Simulation summary

Task: estimate the MACE-MPA-0 (machine-learned potential) result for Li2ZnNb2O7 [#139].
Answer: volume 12.4 Å³ per atom

Task: estimate the r²SCAN result for ordered In0.5Al0.5As0.25Sb0.75 [#25].
Answer: volume 30.4 Å³ per atom

Task: estimate the r²SCAN result for Ge5Si [#44] (under biaxial strain of +1% in the (001) plane).
Answer: volume 22.6 Å³ per atom

Q: What does SevenNet-l3i5+D3(BJ) (machine-learned potential) give for germania [#15]?
A: The volume is 15.2 Å³ per atom.
In the lab, GeO2 (P42/mnm) shows a volume of 9.26 Å³/atom (diffraction).

Q: What does SevenNet-l3i5 (machine-learned potential) give for PbCdSe2 [#160]?
A: The volume is 34.9 Å³ per atom.

Task: estimate the WC result for Ba2ZrTiO6 [Amm2].
Answer: volume 13.6 Å³ per atom

Task: estimate the PET-OMAD-S+D3(BJ) (machine-learned potential) result for Sr6Ru2ZnO12 [#12] (under biaxial strain of -1.2% in the (001) plane).
Answer: volume 13.0 Å³ per atom

Q: What does SevenNet-0 (machine-learned potential) give for NiCdGa4Bi4 [C222] (at 4.5 GPa)?
A: The volume is 23.3 Å³ per atom.